According to HSE, NaSbF4 [P21/c] has a calculated VBM–CBM gap of 5.6 eV.
At the r²SCAN level, SrRuIrAs2 [I-4m2] shows a calculated VBM–CBM gap of 0.0 eV.
According to r²SCAN, tetragonal tungsten bronze K2YNb5O15 has a calculated VBM–CBM gap of 2.4 eV.
According to HSE, SrIBr [C2/m] has a calculated VBM–CBM gap of 5.1 eV. As measured, SrIBr (Pnma) has an optical gap of 5.7 eV (78 K).
At the HSE level, C13H9Cl2N5O2S [P-1] shows a calculated VBM–CBM gap of 4.5 eV.
At the HSE level, C11H14N2OS [P-1] shows a calculated VBM–CBM gap of 4.1 eV.
At the HSE level, BaZnF4 [Pnma] shows a calculated VBM–CBM gap of 7.0 eV.
At the r²SCAN level, K3Pr2PmO6 [C2/m] (remark: 4f levels left out) shows a calculated VBM–CBM gap of 4.1 eV.